Calculated properties

HSE06 run on intermetallic VWPt2 (#12) finished: density of states within about 0.4 eV of the Fermi level = 0.478 states/eV per atom
EV93 run on monoclinic HfO2 (P21/c), at 4 GPa finished: computed smallest direct gap = 4.617 eV [expt.: HfO2 (monoclinic, P21/c) at ambient pressure: smallest direct gap = 5.61 eV (powder, 300 K, diffuse reflectance)]
HSE06 run on intermetallic RuAgGaAl (#216) finished: formation energy = -0.2 eV per atom
HSE06 run on Mg3Se2Te (#44) finished: volume = 29 Å³ per atom
optB88-vdW run on intermetallic TiAl4 (#87) finished: density of states within about 0.2 eV of the Fermi level = 0.653 states/eV per atom
r²SCAN run on ZnSnS2 (zinc tin sulfide) (#12) (remark: without LO-TO splitting) finished: highest zone-center phonon frequency = 266 cm⁻¹
PBEsol run on Na2SrGeI6 (#146), constrained to the Na2SrSnI6 lattice finished: lowest optical phonon at the zone centre (negative if imaginary) = 33.54 cm⁻¹, mean electronic relative permittivity = 4.416, long-wavelength refractive index (mean over directions) = 2.101, birefringence (extraordinary less ordinary index) = 0.026
PBEsol run on In2SnI4 (indium tin iodide) (#12) (remark: doubtful: the cell's symmetry or starting geometry may have kept it from a lower structure) finished: density = 4.744 g/cm³
HISS run on intermetallic Ti6Cd2Cu (#69), +2.25% strain applied along the [010] axis finished: volume = 17 Å³ per atom
r²SCAN+rVV10 run on VS2 (vanadium sulfide) (#186) finished: lattice constant a = 3.251 Å, lattice constant c = 11.69 Å, density = 3.571 g/cm³, mean distance to the nearest neighbour = 2.356 Å
PBEsol run on Sr2Ag2MgO2Se2 (I4/mmm) (remark: doubtful) finished: static dielectric constant = 18
r²SCAN run on ScAlN2 (scandium aluminum nitride) (#123), (001) biaxial strain, ε = +0.8% finished: lattice constant a = 3.074 Å, lattice constant c = 4.301 Å, density = 4.084 g/cm³, mean distance to the nearest neighbour = 2.151 Å, shortest distance from N to its first shell of neighbours = 2.151 Å, longest distance from N to its first shell of neighbours = 2.174 Å
PBEsol run on intermetallic WRh2Cu (#47) finished: formation energy = -0.1 eV per atom
MS2 run on intermetallic NbAuAl (#107) finished: density of states within about 0.2 eV of the Fermi level = 0.563 states/eV per atom, mean Fermi velocity = 3.793 10⁵ m/s, energy relative to the P63/mmc structure = -8.36 meV/atom
PBEsol run on intermetallic TiRuNiAl (#216) (remark: without LO-TO splitting) finished: highest zone-center phonon frequency = 327 cm⁻¹
vdW-DF3-opt1 run on CaCuC2 (calcium copper carbide) (#38) finished: volume = 13 Å³ per atom
evGW0@r²SCAN run on Rb2NaInI2Cl2 (#10) finished: computed band gap = 5.4 eV
PBEsol run on Hf2TiIr9 (P-3m1) finished: longitudinal speed of sound in a polycrystal = 5.195 km/s, transverse speed of sound in a polycrystal = 2.897 km/s, elastic Debye temperature = 391.5 K
PBEsol run on intermetallic Mg6ZnAl (#200) (remark: without LO-TO splitting) finished: highest zone-center phonon frequency = 383 cm⁻¹
r²SCAN run on Al2S3 (R-3) finished: volume = 18 Å³ per atom
LDA run on Sc6TaSbO2 (#225) finished: formation energy = -1.5 eV per atom
PET-MAD-S 1.6 (machine-learned potential) run on SnGeSi4 (#156), -1.6% strain applied along the [0001] axis (remark: without LO-TO splitting) finished: highest zone-center phonon frequency = 507 cm⁻¹
PBEsol run on GaAl4PAs4 (#44), 1.5 GPa finished: static dielectric constant = 12
HSE06 run on Mg3Cd2ZnS6 (magnesium cadmium zinc sulfide) (#115) finished: computed band gap = 3.3 eV